[HSE06+D3] IBr3 in P-1, no. 2: calculated smallest direct gap = 2.342 eV
[PBEsol] delta-TaNO, +0.75% biaxial strain in the (001) plane (remark: without LO-TO splitting): top zone-centre optical mode = 780 cm⁻¹; vs measured: unstrained TaNO (P21/c): highest zone-centre phonon = 835 cm⁻¹ (powder, Raman at ambient conditions)